Computed values

Task: estimate the MACE-MPA-0 (machine-learned potential) result for tetragonal BaCaNb₂O₆ (P4/mmm).
Answer: volume 13.7 Å³/atom

Task: estimate the PET-OMat-S (machine-learned potential) result for cubic Cu₃Ni (Pm3̄m).
Answer: volume 11.5 Å³/atom

Task: estimate the PET-OMat-S (machine-learned potential) result for monoclinic ordered Ge₀.₅Si₂.₅P₄ (Pm).
Answer: volume 20.7 Å³/atom

Q: What does SevenNet-0 (machine-learned potential) give for rhombohedral ordered Mg₀.₅Zn₀.₅O (R3m)?
A: The volume is 12.3 Å³/atom.

Q: What does DFT (PBE) give for orthorhombic LaMnSi₂ (Cmcm)?
A: The volume is 18.6 Å³/atom.
When it is measured, the volume is 18.86 Å³/atom (293 K, diffraction).

Q: What does DFT (PBE) give for tetragonal NiRuSi₄ (P4/mmm)?
A: The volume is 14.3 Å³/atom.

Task: estimate the DFT (PBEsol) result for α-KHF2 (I4/mcm).
Answer: volume 13.3 Å³/atom
In experiments on KHF2 (I4/mcm), the volume is 13.68 Å³/atom (diffraction).

Task: estimate the EAM (force field) result for tetragonal TaTiMo₁₀ (I4/mmm).
Answer: volume 15.9 Å³/atom

Q: What does MACE-MPA-0 (machine-learned potential) give for Ba4Sc2TaNbO12 (I4/mmm)?
A: The volume is 14.5 Å³/atom.

Task: estimate the DFT (PBEsol) result for monoclinic Ni₂Cu₃ (C2/m).
Answer: volume 11.0 Å³/atom

Task: estimate the DFT (PBEsol) result for LiSc (P4/nmm).
Answer: volume 22.0 Å³/atom

Q: What does MACE-MPA-0 (machine-learned potential) give for trigonal ZrFe₆Si₃Ge₃ (P3m1) (remark: not the ground state)?
A: The volume is 13.1 Å³/atom.

Task: estimate the CHGNet 0.3.0 (machine-learned potential) result for rhombohedral Ca₃NiTiO₆ (R3̄c).
Answer: volume 12.2 Å³/atom

Task: estimate the SevenNet-0+D3(BJ) (machine-learned potential) result for tetragonal perovskite BTO.
Answer: volume 13.1 Å³/atom
In the lab, it shows a volume of 12.81 Å³/atom (298 K, diffraction).

Task: estimate the SevenNet-l3i5+D3(BJ) (machine-learned potential) result for alpha-quartz silicon dioxide.
Answer: volume 12.6 Å³/atom
As measured, it has a volume of 12.56 Å³/atom (diffraction).

Task: estimate the DFT (PBEsol) result for monoclinic Sc₅InY₂N₈ (Pm).
Answer: volume 12.1 Å³/atom

Q: What does PET-MAD-S 1.6 (machine-learned potential) give for chalcopyrite AGSe?
A: The volume is 24.9 Å³/atom.
As measured, it has a volume of 24.26 Å³/atom (diffraction).

Task: estimate the DFT (PBE) result for cubic ordered Sn₀.₁₂₅Si₀.₈₇₅ (P4̄3m).
Answer: volume 22.1 Å³/atom

Task: estimate the DFT (PBEsol) result for monoclinic Sn₃PtSe₄S₄ (C2/m).
Answer: volume 24.2 Å³/atom

Task: estimate the DFT (PBEsol) result for GeSnO4 (Cmmm).
Answer: volume 10.8 Å³/atom

Task: estimate the PET-OMAD-S (machine-learned potential) result for orthorhombic Au₂AgSn (Cmcm).
Answer: volume 18.5 Å³/atom

Q: What does EAM (force field) give for orthorhombic PtPdNi₂ (Pmmm)?
A: The volume is 12.8 Å³/atom.

Task: estimate the PET-OMAD-S+D3(BJ) (machine-learned potential) result for zinc-blende hafnium monocarbide.
Answer: volume 15.3 Å³/atom

Task: estimate the PBE+D3(BJ) result for monoclinic TiSnSe₄ (P2/m).
Answer: volume 23.3 Å³/atom

Task: estimate the PET-OMAD-S (machine-learned potential) result for HfZrSi2SeS (Imm2).
Answer: volume 17.1 Å³/atom

Task: estimate the SevenNet-l3i5 (machine-learned potential) result for tetragonal γ-lithium aluminum oxide.
Answer: volume 10.8 Å³/atom
As measured, it has a volume of 10.52 Å³/atom (diffraction).

Task: estimate the SevenNet-l3i5 (machine-learned potential) result for monoclinic TaAsP (P2/m).
Answer: volume 17.2 Å³/atom

Q: What does EAM (force field) give for rhombohedral Cu₄Al (R3̄m)?
A: The volume is 12.4 Å³/atom.

Q: What does DFT (PBEsol) give for MgGeP2 (I-42d)?
A: The volume is 22.0 Å³/atom.

Task: estimate the r2SCAN+D3(BJ) result for alpha-aluminum oxide (R3̄c).
Answer: volume 8.4 Å³/atom
In the lab, it shows a volume of 8.49 Å³/atom (298 K, diffraction).

Task: estimate the DFT (PBEsol) result for Hg2ZnSTe2 (Imm2).
Answer: volume 29.0 Å³/atom

Task: estimate the DFT-LDA result for cubic AlB₃P₄ (P4̄3m).
Answer: volume 13.4 Å³/atom